Simulation summary

Calculations on Ba2CaPd2 (R-3) with r2SCAN meta-GGA yield a volume of 32.3 Å³ per atom.
With r2SCAN meta-GGA, we obtain for ThZn2Si4O12 (P4/nbm) a volume of 11.4 Å³ per atom.
Calculations on zirconium platinum germanide (ZrPtGe) (F-43m) with r2SCAN meta-GGA yield a volume of 19.6 Å³ per atom. As measured, ZrPtGe (Pnma) has a volume of 16.91 Å³/atom (295 K, diffraction).
Calculations on half-Heusler RhScTe with r2SCAN+D4 yield a volume of 20.4 Å³ per atom.
With r2SCAN meta-GGA, we obtain for lanthanum scandium germanide (La3Sc2Ge3) (P4/mmm) a volume of 28.0 Å³ per atom.
With DFT (PBE), we obtain for lanthanum lutetium telluride (LaLuTe3) (Cmcm) a volume of 33.2 Å³ per atom.
With r2SCAN meta-GGA, we obtain for strontium calcium oxide (SrCa3O4) (Cmmm) a volume of 14.6 Å³ per atom.
With r2SCAN meta-GGA, we obtain for Ni2SbTe2 (P63/mmc) a volume of 21.7 Å³ per atom. In experiments on Ni2SbTe2 (P63/mmc), the volume is 20.75 Å³/atom (diffraction).